Simulation summary

formula; symmetry; system; theory; volume [Å³ per atom]; experiment
Co₂Fe₃; No. 12; (001) in-plane biaxial strain of +2.4%; HSE06; 12.3; -
wurtzite zinc telluride; -; -; PET-OMat-S (machine-learned potential); 29.6; volume = 27.59 Å³/atom (diffraction)
Sr₂LuWO₆; No. 12; -; r2SCAN+D3(BJ)-ATM; 13.5; -
rock-salt barium oxide; -; under 4 GPa; rigid-ion Morse (force field); 19.6; -
Sb2Al3P5; I-4m2; at 3 GPa; HISS; 22.2; -
HfGaAs; No. 129; -; r2SCAN; 18.7; -
Cu₃Sn; No. 221; -; PET-MAD-S 1.6 (machine-learned potential); 14.2; Cu3Sn (Cmcm): volume = 14.29 Å³/atom (293 K, diffraction)
Cs₂NaZnF₆; No. 225; under 16 GPa; r2SCAN+D3(BJ); 13.2; -
In3BiPt; Cm; -; LDA; 25.6; -
BaPdNiSi; No. 160; -; r2SCAN; 21.2; -
NbRhCu₄; No. 216; -; HSE06; 12.8; -
AlNbO4; Pnc2; +2.4% uniaxial strain along [100]; r2SCAN; 10.2; -
Ga₅NP₃As; No. 44; -; r2SCAN; 18.6; -
V6PtIn; Pm-3; -; MACE-MPA-0 (machine-learned potential); 14.6; -
GeAlGaO4; Cc; -; PBEsol; 14.1; -
Ga3AlP3N; R3m; -; PBEsol; 17.6; -